{"compound": "IrV", "system": "(110) film, about 8 Å thick", "method": "LDA", "calculated band gap Eg [eV]": 0.00}
{"compound": "gold diantimonide (AuSb2)", "space_group": "Pa-3, #205", "system": "(001) slab, 6.7 Å film", "observed": "bulk AuSb2 (Pa-3): band gap 0 eV (a metal, no gap)", "method": "GGA-PBE", "calculated band gap Eg [eV]": 0.00}
{"compound": "ordered Mg0.5Zn0.5O", "space_group": "R-3m, #166", "observed": "Mg0.5Zn0.5O (alloy): band gap 4.5 eV (film)", "method": "HSEsol", "calculated band gap Eg [eV]": 4.01}
{"compound": "disodium selenide (Na2Se)", "space_group": "I4/mmm, #139", "method": "GGA-PBEsol", "calculated band gap Eg [eV]": 1.99}
{"compound": "S3 Ta1 Tl1", "space_group": "Pnma, #62", "observed": "band gap 0.78 eV (chain structure of edge-sharing double octahedra, powder, optical measurement)", "method": "HSE06@PBE", "calculated band gap Eg [eV]": 1.25}
{"compound": "IrCoSi2", "space_group": "P21", "method": "HSEsol", "remark": "doubtful: the gap is so narrow that the bands may be crossed or inverted", "calculated band gap Eg [eV]": 0.11}
{"compound": "Ge2 Si3 Sn1", "space_group": "Imm2, #44", "system": "(100) slab, 6.1 Å film, hydrogen-capped", "method": "GGA-PBEsol", "calculated band gap Eg [eV]": 1.01}
{"compound": "gold (Au)", "system": "slab model of the (111) surface, about 7 Å thick, with Ag for the outermost Au", "method": "GGA-PBEsol", "calculated band gap Eg [eV]": 0.00}
{"compound": "indium monophosphide (InP)", "system": "(110) slab, 4.2 Å film", "observed": "bulk InP (cubic (-43m), F-43m): band gap 1.35 eV", "method": "HSE06@PBE", "calculated band gap Eg [eV]": 2.45}
{"compound": "calcia (CaO)", "system": "(001) slab, 14.2 Å film", "observed": "bulk CaO (Fm-3m): band gap 7.0 eV", "method": "LDA", "calculated band gap Eg [eV]": 3.13}
{"compound": "HfTiO4", "space_group": "P2/c", "observed": "HfTiO4 (orthorhombic, Pbcn): optical gap 3.42 eV (film, as deposited, indirect allowed transition, XPS Hf:Ti 0.48:0.52, optical absorption)", "method": "HSEsol", "calculated band gap Eg [eV]": 4.43}
{"compound": "Cd2SeTe", "space_group": "P3m1", "method": "PBE0@PBE", "calculated band gap Eg [eV]": 1.66}
{"compound": "C4 Ge1 Si2 Sn3", "space_group": "P1, #1", "method": "HSE06", "calculated band gap Eg [eV]": 1.20}
{"compound": "Ge1 S2 Sc2 Se2", "space_group": "Imm2, #44", "method": "r2SCAN0", "calculated band gap Eg [eV]": 2.30}
{"compound": "Bi1 Sb1 Te3", "space_group": "P2/m, #10", "system": "isolated sheet, 2 layers", "method": "HSE06@PBE", "calculated band gap Eg [eV]": 0.70}
{"compound": "ytterbium(II) hydride (YbH2)", "space_group": "Pnma, #62", "system": "(110) slab, 7.4 Å film", "method": "HSE06", "remark": "4f levels left out", "calculated band gap Eg [eV]": 3.60}
{"compound": "Al2 Ge1 Li2 O12 Si3", "space_group": "P1, #1", "method": "HSE06@PBE", "calculated band gap Eg [eV]": 6.42}
{"compound": "N2 Ta1 V1", "space_group": "Imm2, #44", "system": "(100) slab, 8.5 Å film", "method": "GGA-PBE", "calculated band gap Eg [eV]": 0.00}
{"compound": "P1 Sb1 Se6 Sr2", "system": "isolated sheet", "method": "HSE06", "calculated band gap Eg [eV]": 2.63}
{"compound": "In2 Sb4 Se6 Te3", "system": "isolated sheet", "method": "HSE06@PBE", "calculated band gap Eg [eV]": 0.61}
{"compound": "In2SnSiO7", "space_group": "Cm", "system": "(010) surface, 13.3 Å film", "method": "GGA-PBEsol", "calculated band gap Eg [eV]": 1.98}
{"compound": "GaSbP6", "space_group": "R3m", "method": "r²SCAN", "calculated band gap Eg [eV]": 0.00}
{"compound": "wurtzite magnesium selenide", "observed": "MgSe (zincblende, F-43m): band gap 4.0 eV", "method": "HSE06@PBE", "calculated band gap Eg [eV]": 3.55}
{"compound": "elemental silicon-XII", "system": "(11-20) slab, 7.0 Å film, hydrogen-capped", "observed": "bulk Si (α): band gap 1.1 eV", "method": "HSE06", "calculated band gap Eg [eV]": 1.92}
{"compound": "Bi1 In2 Sb1", "space_group": "P4mm, #99", "system": "isolated sheet, 2 layers", "method": "PBEsol+D3", "calculated band gap Eg [eV]": 0.00}
{"compound": "ordered Hg0.5Zn0.5S", "space_group": "P3m1, #156", "system": "(11-20) slab, 7.9 Å film", "method": "GLLB-SC", "calculated band gap Eg [eV]": 2.87}
{"compound": "Br1 Cl5 Cs2 Sn1", "space_group": "I4mm, #107", "method": "HSE06", "calculated band gap Eg [eV]": 3.49}
{"compound": "PdNi", "space_group": "R-3m", "system": "(11-20) surface, 4.0 Å film", "method": "GGA-PBEsol", "calculated band gap Eg [eV]": 0.00}
{"compound": "tin(IV) oxide (SnO2)", "system": "slab model of the (001) surface, about 8 Å thick, with Si for the outermost Sn", "method": "RPBE", "calculated band gap Eg [eV]": 0.32}
{"compound": "Cr4 Mn1 O8 V1", "space_group": "F-43m, #216", "method": "TPSS", "remark": "not the ground state", "calculated band gap Eg [eV]": 0.00}
{"compound": "double perovskite caesium silver antimony chloride", "method": "PBE0@PBE", "calculated band gap Eg [eV]": 3.07}
{"compound": "Hf3 S1 Se7 Zr1", "space_group": "Cm, #8", "system": "isolated sheet, 1 layer", "method": "PBE+D3(BJ)", "calculated band gap Eg [eV]": 0.47}